HSE06 predicts that hexagonal KHgSb (P6<sub>3</sub>/mmc) has a V/N of 35.4 A^3/atom.

r²SCAN gives hexagonal TlNi<sub>2</sub>Se<sub>3</sub> (P-6m2) a V/N of 19.7 A^3/atom.

r²SCAN predicts that tetragonal Ba<sub>2</sub>Mn<sub>4</sub>AsP<sub>3</sub> (P4mm) has a V/N of 21.8 A^3/atom.

PBE0 predicts that tetragonal BeP<sub>2</sub>O<sub>6</sub> (P4<sub>3</sub>2<sub>1</sub>2) has a V/N of 12.0 A^3/atom. As measured, BeP2O6 (P21/c) has a volume of 11.51 Å³/atom (diffraction).

r2SCAN+rVV10 predicts that orthorhombic KBaP<sub>5</sub> (Imm2) has a V/N of 28.9 A^3/atom.

HSE06 gives trigonal Be<sub>2</sub>CdAs<sub>2</sub> (P-3m1) a V/N of 16.8 A^3/atom.

r²SCAN predicts that trigonal Ba<sub>3</sub>Gd<sub>2</sub>Co<sub>2</sub>O<sub>10</sub> (P321) has a V/N of 19.3 A^3/atom.

r²SCAN predicts that trigonal Mg<sub>3</sub>NiAs<sub>2</sub> (P-3m1) has a V/N of 17.6 A^3/atom.

r2SCAN+rVV10 gives orthorhombic Eu<sub>2</sub>PO<sub>3</sub>N (Cmc2<sub>1</sub>) a V/N of 14.5 A^3/atom.

r2SCAN+U predicts that trigonal Pb<sub>2</sub>FeIF<sub>6</sub> (P321) has a V/N of 21.5 A^3/atom.

PBE gives cubic BHS (P2<sub>1</sub>3) a V/N of 11.1 A^3/atom.

PBE predicts that monoclinic CeB<sub>3</sub> (P2/m) has a V/N of 11.6 A^3/atom.